Calculated properties

[PET-OMat-S (machine-learned potential)] Cr5Ir in P4/mmm (remark: without LO-TO splitting): ω_max(Γ) = 313 cm^-1
[rVV10] rhombohedral CuAgIrBr6 in R3, No. 146: V/N = 25.6 Å³ per atom
[mBEEF] Y2AgCd in P4/mmm, +1.2% biaxial strain in the (001) plane: near-Fermi-level density of states (DOS, window half-width ≈ 0.2 eV) = 0.659 states/eV per atom, Fermi velocity averaged over the Fermi surface = 4.316 10⁵ m/s, avg. in-plane stress (+ = tension) = 1.303 GPa
[vdW-DF2] tetragonal RuAg7 in I4/mmm, No. 139 (remark: doubtful: it includes the strain energy of another functional's geometry): heat of formation = 0.40 eV atom⁻¹
[PET-OMat-S (machine-learned potential)] Ni2InSn2 in P3m1: Hill-averaged shear modulus GH = 22.04 GPa, Hill Young's modulus EH = 61.07 GPa, C11 = 112.5 GPa, C12 = 74.59 GPa, C13 = 73.36 GPa, C33 = 132.2 GPa
[PBEsol+D3(BJ)] C5H9NSe3S in P1 (remark: doubtful): hole effective mass (harmonic mean over directions) = 3.314 m_0
[PBEsol] monoclinic ZnVO3 in C2/c, No. 15, spins ferromagnetic: heat of formation = -2.04 eV atom⁻¹
[r2SCAN] SnS in Pm-3m: near-Fermi-level density of states (DOS, window half-width ≈ 0.2 eV) = 0.465 states/eV per atom, Fermi velocity averaged over the Fermi surface = 5.748 10⁵ m/s
[r2SCAN] tetragonal La12Zn3Al in P4/mmm, No. 123: lattice parameter along the a axis = 4.963 Å, cell parameter along the c axis = 19.79 Å, density ρ = 6.441 g/cm^3, average nearest-neighbor distance ⟨dNN⟩ = 3.491 Å
[LDA] vacancy-ordered double perovskite Cs2TeCl6 in Fm-3m: V/N = 28.3 Å³ per atom; vs measured: volume 31.69 Å³/atom (diffraction)
[HISS+SOC] PtRhNiAl3 in P4mm, +1.2% uniaxial strain along [110]: V/N = 13.0 Å³ per atom
[r2SCAN] monoclinic ScZr5 in Cm, No. 8: min. Sc–1NN distance = 3.163 Å, maximum first-shell Sc–neighbour separation r_max = 3.292 Å
[r2SCAN+D3(BJ)] triclinic C4H10Se in P1, No. 1, +1.5% biaxial strain in the (010) plane (remark: doubtful): V/N = 9.4 Å³ per atom
[HSE06] monoclinic ZnNbVO6 in Cm, No. 8: mean Nb-site bond distance (CN = 6) = 2.013 Å
[PBEsol] monoclinic Ag2CdSiS3Te in Cm, No. 8, +0.8% biaxial strain in the (001) plane: hole effective mass (harmonic mean over directions) = 0.698 m_0, energy relative to the unstrained structure = 0.438 meV/atom, avg. in-plane stress (+ = tension) = 0.409 GPa
[HSE06] rhombohedral Co2AgSb4 in R-3m, No. 166: lowest zone-center optical phonon frequency (negative if imaginary) = 61.19 cm^-1